Simulation summary

formula & space group & system & experimental value & theory & remark & result \\
\hline
N$_{2}$Te$_{3}$O$_{2}$ & C2/c, #15 & - & - & HSE12 & - & calculated energy band gap 0.00 eV \\
KTiO3 & C2/m & - & - & MACE-MPA-0 (machine-learned potential) & - & mean atomic volume 12.8 Å^3/atom \\
anatase (TiO$_{2}$) & - & +1.5% shear strain between [100] and [001] & - & PET-MAD-S 1.6 (machine-learned potential) & - & strain energy 0.296 meV atom⁻¹; τ$_{shear}$ 0.569 GPa \\
Hf$_{5}$AlN$_{4}$ & I4/m, #87 & at 6 GPa & - & r²SCAN & without LO-TO splitting & ω$_{max}$(Γ) 576 cm-1 \\
BAl$_{4}$As$_{4}$Sb & I$\bar{4}$m2, #119 & +3% shear strain between [100] and [001] & - & PET-OMAD-S+D3(BJ) (machine-learned potential) & - & strain energy 2.732 meV atom⁻¹; τ$_{shear}$ 1.368 GPa \\
Cs2Rb2Li2BiSb & Pm & - & - & SevenNet-l3i5+D3(BJ) (machine-learned potential) & doubtful: it relaxed to a cell whose proportions differ from the given one's by over 8% & mean atomic volume 40.3 Å^3/atom \\
MgO & P3m1, #156 & - & MgO (rocksalt, Fm-3m): highest zone-centre phonon 396 cm⁻¹ (single crystal, 300 K, infrared spectroscopic ellipsometry) & r²SCAN & without LO-TO splitting & ω$_{max}$(Γ) 685 cm-1 \\
Mg2PtRhCu4 & I4/mmm & - & - & PBEsol+DMFT & - & largest paramagnetic-state d-shell local moment at long times 0.054 Bohr magnetons; max. d-shell μ$_{inst}$ 0.998 Bohr magnetons; quasiparticle mass renormalization 1.049 \\
AlNb$_{2}$W$_{3}$ & P2/m, #10 & - & - & r²SCAN & - & mean atomic volume 16.4 Å^3/atom \\
ordered Cs$_{0.5}$K$_{0.5}$Br & Fm$\bar{3}$m, #225 & - & - & LAK & - & calculated energy band gap 4.92 eV \\
AlAsGeSe & P3m1 & - & - & MACE-MPA-0+D3(BJ) (machine-learned potential) & - & shear modulus (VRH average) 19.04 GPa; aggregate Young's modulus Y (VRH) 47.89 GPa; elastic modulus C$_{11}$ 98.64 GPa; elastic modulus C$_{12}$ 30.82 GPa; elastic modulus C$_{13}$ 10.11 GPa; elastic modulus C$_{33}$ 37.54 GPa \\
Ag$_{3}$AsSe$_{4}$ & P$\bar{4}$3m, #215 & - & - & PET-OMAD-S (machine-learned potential) & - & mean atomic volume 25.2 Å^3/atom \\
Ag$_{3}$AlGa$_{2}$O$_{6}$ & C2/m, #12 & +2% uniaxial strain along [001] & - & r²SCAN & - & mean atomic volume 11.7 Å^3/atom \\
TlHgRhI6 & P312 & - & - & r²SCAN & - & E$_{form}$ -0.54 eV per atom \\
GaAl$_{2}$B$_{2}$N$_{5}$ & R3m, #160 & -1.5% biaxial strain in the (0001) plane & - & v2-sregTM & - & calculated lowest direct bandgap 3.739 eV \\
ordered Sc$_{0.5}$Ga$_{0.5}$N & Cm, #8 & +2% uniaxial strain along [010] & - & HSE06 & - & calculated energy band gap 2.86 eV \\
α-WCl$_{6}$ & - & at 8 GPa & WCl6 (R-3) at ambient pressure: density 3.52 g/cm³ (288 to 298 K); WCl6 (α, R-3) at ambient pressure: a = 6.088, c = 16.68 Å & HSE06+D3 & - & a-axis length 5.603 Å; lattice parameter c 15.51 Å; ρ$_{calc}$ 4.683 g/cc; avg. NN distance r$_{NN}$ 2.254 Å; smallest first-neighbour distance of chlorine 2.254 Å; largest Cl–ligand distance in the first coordination shell 2.254 Å \\
CaAs$_{2}$S$_{4}$ & R$\bar{3}$m, #166 & - & - & RS-DDH & - & calculated lowest direct bandgap 1.566 eV \\
NbIrPb & F$\bar{4}$3m, #216 & - & - & PBEsol & - & compression modulus 176 GPa \\
ordered In$_{0.4}$Ga$_{0.6}$P$_{0.4}$Sb$_{0.6}$ & R3m, #160 & on the lattice of In2Ga3P2As3 & - & HSE06 & - & calculated energy band gap 0.00 eV \\
YZr$_{4}$O$_{9}$ & P1, #1 & at 7.5 GPa & - & r²SCAN & - & lowest zone-center optical phonon frequency (negative if imaginary) 112.6 cm-1 \\
Sr$_{2}$NiCuSb$_{2}$ & P$\bar{6}$m2, #187 & - & - & TASK & - & density of states N(E) averaged over approximately E$_{F}$ ± 0.2 eV 0.503 states/eV per atom \\
TaNb2N3 & P31m & - & - & r²SCAN & - & E$_{form}$ -0.90 eV per atom \\
ordered Cs$_{1.5}$Li$_{1.5}$Sb & R$\bar{3}$m, #166 & - & - & WC & without LO-TO splitting & ω$_{max}$(Γ) 458 cm-1 \\